[PET-OMat-S (machine-learned potential)] IrCo2Ag (P3m1): lowest zone-center optical phonon frequency (negative if imaginary) = 54.20 cm^-1
[SevenNet-l3i5 (machine-learned potential)] NiSi₂ (Fm-3m, cubic): B_0 = 155 GPa
[PBE] AgCuNiSn (Pmm2, orthorhombic), -1.5% uniaxial strain along [001]: cell volume per atom = 16 Å³/atom
[r²SCAN+D3(BJ)] SnW₂MoS₈ (P3m1, trigonal), -2% uniaxial strain along [11-20]: average lateral strain = 0.412 %
[EAM (force field)] hexagonal close-packed Ag, started as hcp: cell volume per atom = 17 Å³/atom; vs experiment: volume = 17.81 Å³/atom (diffraction)
[PBE+D3(BJ)] WMoN2I2 (P-6m2): density = 9.801 g/cc, mean nearest-neighbor separation = 2.449 Å, lattice constant a = 3.131 Å, unit-cell parameter c = 11.21 Å, mean I-site bond distance (CN = 3) = 2.772 Å
[EAM (force field)] L12 NiPt₃: G_Hill = 74.23 GPa, E_Hill = 203.7 GPa, C11 = 332.8 GPa, C12 = 231.6 GPa, C44 = 95.95 GPa, Voigt-Reuss-Hill Poisson ratio ν_VRH = 0.372
[r2SCAN] Ga₂AlPAs₂ (Cm, monoclinic): heat of formation = -0.5 eV per atom
[HSEsol] CaMgFeH₆ (F-43m, cubic), +1.5% biaxial strain in the (110) plane: theoretical electronic band gap = 3.9 eV
[PBEsol] MnCoB₂ (Pmn2₁, orthorhombic): magnetization M = 0.5 μB/atom; vs experiment: Co0.5Mn0.5B (alloy, Pnma): saturation moment per atom = 0.4245 μB (VSM)
[RPBE] Bi₂ScAlO₆ (P-6m2, hexagonal): m_e* = 0.31 mₑ
[PBE+U] Na₂TaVO₆ (P4/mmm, tetragonal): magnetization M = 0.0 μB/atom
[SevenNet-0 (machine-learned potential)] CaLaAlO4 (I4mm): C44 = 87.79 GPa, Voigt-Reuss-Hill Poisson ratio ν_VRH = 0.278, longitudinal sound velocity v_l (polycrystalline) = 6.901 km/s, transverse acoustic velocity v_T in polycrystalline form = 3.827 km/s, Θ_D (elastic) = 549.6 K
[PBE] LaTaO₄ (P2/c, monoclinic): density = 7.586 g/cc, mean nearest-neighbor separation = 2.010 Å, lattice constant a = 5.333 Å, lattice parameter b = 5.766 Å, unit-cell parameter c = 5.502 Å, conventional-cell β = 96.64 °
[GW (G0W0 from PBEsol)] InAl2P3 (I-4m2): theoretical electronic band gap = 2.2 eV
[PBEsol] ordered Mg₀.₂₅Cd₀.₁₂₅Zn₀.₆₂₅Se (R3m, rhombohedral), -3% biaxial strain in the (0001) plane: theoretical electronic band gap = 1.0 eV
[r²SCAN+rVV10] B₄N₃P (Amm2, orthorhombic) (remark: doubtful): m_h* (harmonic average over directions) = 0.448 mₑ
[PBEsol] CaCd₂Sb₂ (P-3m1, trigonal): heat of formation = -0.5 eV per atom
[PBEsol] TaAs₂ (I4/mmm, tetragonal) (remark: without LO-TO splitting): highest phonon wavenumber at q = 0 (without LO–TO splitting) = 219 cm^-1; vs experiment: TaAs2 (C2/m): highest zone-centre phonon = 286 cm⁻¹ (by Raman scattering, on a single crystal)
[r2SCAN] H2Zn2SiO5 (Imm2): heat of formation = -1.9 eV per atom; vs experiment: formation enthalpy = -3865 kJ/mol for Zn4Si2H4O10 (298.15 K, melt solution calorimetry)
[PBE] PdPtZn₂ (P4/mmm, tetragonal): heat of formation = -0.5 eV per atom
[HSEsol] SrAl₂TiO₆ (Imm2, orthorhombic): theoretical E_g (direct) = 3.664 eV
[EAM (force field)] TiMoCoAl (F-43m): G_Hill = 27.39 GPa, E_Hill = 76.23 GPa, C11 = 128.7 GPa, C12 = 111.1 GPa, C44 = 55.73 GPa, Voigt-Reuss-Hill Poisson ratio ν_VRH = 0.391
[LAK] Co4PtGe (P-6m2): density of states N(E) averaged over approximately E_F ± 0.2 eV = 0.868 states/eV per atom, spin polarization ratio near the Fermi energy = -66.39 %, largest atomic spin magnetic moment = 2.054 Bohr magnetons
[PBE] NaMn₂InSe₄ (I-42m, tetragonal): m_e* = 0.40 mₑ
[PBEsol] Sc3InN4 (P4/mmm), +2% uniaxial strain along [100] (remark: without LO-TO splitting): highest phonon wavenumber at q = 0 (without LO–TO splitting) = 619 cm^-1
[GFN1-xTB (tight binding)] ordered Al₀.₇₅In₀.₂₅P (P-43m, cubic), +1% biaxial strain in the (001) plane: lowest zone-center optical phonon frequency (negative if imaginary) = 80.04 cm^-1
[PBE] ordered Sn₀.₂₅Si₀.₇₅O₂ (Pmm2, orthorhombic), +2% uniaxial strain along [001]: cell volume per atom = 9 Å³/atom
[PBEsol] YScAlN3 (C2/m), at 3 GPa (remark: doubtful: the gap is so narrow that the bands may be inverted): m_h* (harmonic average over directions) = 0.395 mₑ
[revPBE] VSSe, isolated sheet (remark: doubtful): valence band maximum below the vacuum level = 5.3 eV
[PBE] AgFeO2 (Cmcm), +3% uniaxial strain along [100]: maximum first-shell O–neighbour separation r_max = 2.098 Å, average lateral strain = -0.701 %
[PBEsol] Sr₄CuCoN₄ (C2/m, monoclinic), +1% biaxial strain in the (001) plane (remark: doubtful): average in-plane normal stress (+ tensile, − compressive) = 1.471 GPa